DFT results

Task: estimate the GGA-PBEsol result for Ti2Ga [#194] (ε_biax = -4.5% in the (0001) plane, all other strains zero).
Answer: resistivity from phonons at 300 K (in the basal plane) 50.56 μΩ cm, resistivity from phonons at 300 K (along c) 30.46 μΩ cm, electron-phonon coupling constant λ 0.485 and electrons' mean free path at 300 K 2.805 nm

Task: estimate the r²SCAN result for NbSiC2 [P3m1] (remark: doubtful).
Answer: resistivity from phonons at 300 K (in the basal plane) 156.2 μΩ cm, resistivity from phonons at 300 K (along c) 124.4 μΩ cm, electron-phonon coupling constant λ 2.222 and electrons' mean free path at 300 K 0.981 nm

Q: What does GGA-PBEsol give for HfTaCN [#156]?
A: The resistivity from phonons at 300 K (in the basal plane) is 32.31 μΩ cm, the resistivity from phonons at 300 K (along c) is 14.63 μΩ cm, the electron-phonon coupling constant λ is 0.350 and the electrons' mean free path at 300 K is 10.40 nm.

Task: estimate the GGA-PBEsol result for Pt2Si [I4/mmm] (-1% biaxial strain in the (001) plane).
Answer: resistivity from phonons at 300 K (in the basal plane) 4.514 μΩ cm, resistivity from phonons at 300 K (along c) 3.347 μΩ cm, electron-phonon coupling constant λ 0.244 and electrons' mean free path at 300 K 35.96 nm
When Pt2Si (I4/mmm) is measured, the resistivity is 35.2 μΩ cm (film, 295 K, four-point probe).

Task: estimate the GGA-PBEsol result for RuIr [#123].
Answer: resistivity from phonons at 300 K (in the basal plane) 6.004 μΩ cm, resistivity from phonons at 300 K (along c) 5.977 μΩ cm, electron-phonon coupling constant λ 0.496 and electrons' mean free path at 300 K 7.168 nm

Task: estimate the GGA-PBEsol result for beta-LiAl [#227] (uniaxial [111] strain of +3%, laterally clamped).
Answer: resistivity from phonons at 300 K (in the basal plane) 33.09 μΩ cm, resistivity from phonons at 300 K (along c) 26.02 μΩ cm, electron-phonon coupling constant λ 0.276 and electrons' mean free path at 300 K 13.74 nm
In experiments on unstrained LiAl (Fd-3m), the resistivity is 27 μΩ cm (295 K). In experiments on unstrained LiAl (NaTl type, Fd-3m), the resistivity is 10 μΩ cm (approximate value).

Q: What does r²SCAN give for Ti2AlC MAX phase [P63/mmc]?
A: The resistivity from phonons at 300 K (in the basal plane) is 8.397 μΩ cm, the resistivity from phonons at 300 K (along c) is 32.25 μΩ cm, the electron-phonon coupling constant λ is 0.162 and the electrons' mean free path at 300 K is 15.67 nm.
In experiments on it, the resistivity is 36 μΩ cm (295 K) and the resistivity is 36 μΩ cm (211 MAX phase, 300 K).

Task: estimate the GGA-PBEsol result for 4H-Ag [#194].
Answer: resistivity from phonons at 300 K (in the basal plane) 1.880 μΩ cm, resistivity from phonons at 300 K (along c) 1.775 μΩ cm, electron-phonon coupling constant λ 0.131 and electrons' mean free path at 300 K 47.69 nm
In the lab, Ag (Fm-3m) shows an electron–phonon coupling constant of 0.13 (recommended thermodynamic lambda). In the lab, Ag (cubic, Fm-3m) shows a resistivity of 1.59 μΩ cm (293 K). In the lab, Ag (fcc, Fm-3m) shows a resistivity of 1.6 μΩ cm (293 K).

Task: estimate the r²SCAN result for alpha-Ta2C [#164].
Answer: resistivity from phonons at 300 K (in the basal plane) 15.25 μΩ cm, resistivity from phonons at 300 K (along c) 12.04 μΩ cm, electron-phonon coupling constant λ 0.196 and electrons' mean free path at 300 K 17.71 nm
Experiment gives it a resistivity of 49 μΩ cm (293 K).

Q: What does r²SCAN give for TiNbN2 [P-6m2] (on the lattice of TiMoN2)?
A: The resistivity from phonons at 300 K (in the basal plane) is 40.06 μΩ cm, the resistivity from phonons at 300 K (along c) is 74.35 μΩ cm, the electron-phonon coupling constant λ is 0.616 and the electrons' mean free path at 300 K is 3.283 nm.

Q: What does GGA-PBEsol give for TaZr2C2N [#156] (using the HfZr2C2N cell parameters)?
A: The resistivity from phonons at 300 K (in the basal plane) is 38.13 μΩ cm, the resistivity from phonons at 300 K (along c) is 42.24 μΩ cm, the electron-phonon coupling constant λ is 0.872 and the electrons' mean free path at 300 K is 3.323 nm.

Q: What does r²SCAN give for hcp Hf (under 2 GPa)?
A: The resistivity from phonons at 300 K (in the basal plane) is 27.20 μΩ cm, the resistivity from phonons at 300 K (along c) is 25.35 μΩ cm, the electron-phonon coupling constant λ is 0.381 and the electrons' mean free path at 300 K is 5.668 nm.
In experiments on Hf (P63/mmc) at ambient pressure, the electron–phonon coupling constant is 0.34 (empirical, from tunnelling, Tc and specific heat). In experiments on Hf (hexagonal, P63/mmc) at ambient pressure, the resistivity is 32 μΩ cm (single crystal, in the basal plane, 273 K) and the resistivity is 32.7 μΩ cm (single crystal, along c, 273 K).